{"compound": "rutile-type silica", "method": "GW (G₀W₀@PBE)", "calculated smallest direct gap [eV]": 7.865, "measured": "optical gap = 8.75 eV (single crystal, 290 K, optical absorption threshold)"}
{"compound": "defect chalcopyrite mercury gallium telluride", "method": "HSE06@PBE", "calculated smallest direct gap [eV]": 1.384}
{"compound": "NaInS2", "space_group": "R-3m", "system": "+2% biaxial strain in the (0001) plane", "method": "HSE06@PBE", "calculated smallest direct gap [eV]": 2.974}
{"compound": "ScIn2GaO6", "space_group": "R3", "system": "+3% biaxial strain in the (0001) plane", "method": "PBE", "calculated smallest direct gap [eV]": 2.006}
{"compound": "Y3Sc2InN6", "space_group": "P3m1", "method": "PBE", "calculated smallest direct gap [eV]": 0.998}
{"compound": "W2Mo2S7Se", "system": "2D form", "method": "PBE", "calculated smallest direct gap [eV]": 1.645}
{"compound": "alpha-germanium telluride", "system": "-0.8% biaxial strain in the (11-20) plane", "method": "LDA", "calculated smallest direct gap [eV]": 0.469}
{"compound": "Mo2SeTe3", "space_group": "P3m1", "method": "PBE", "calculated smallest direct gap [eV]": 0.835}
{"compound": "ScInN2", "space_group": "R-3m", "method": "HSE03", "calculated smallest direct gap [eV]": 3.579}
{"compound": "CdHgSSe", "space_group": "P3m1", "method": "HSE06", "calculated smallest direct gap [eV]": 0.731}
{"compound": "Mg2CdZnO4", "space_group": "P4/mmm", "method": "r²SCAN", "calculated smallest direct gap [eV]": 2.698}
{"compound": "SnGeC14", "space_group": "P-4m2", "system": "at 16 GPa", "method": "PBE", "calculated smallest direct gap [eV]": 1.818}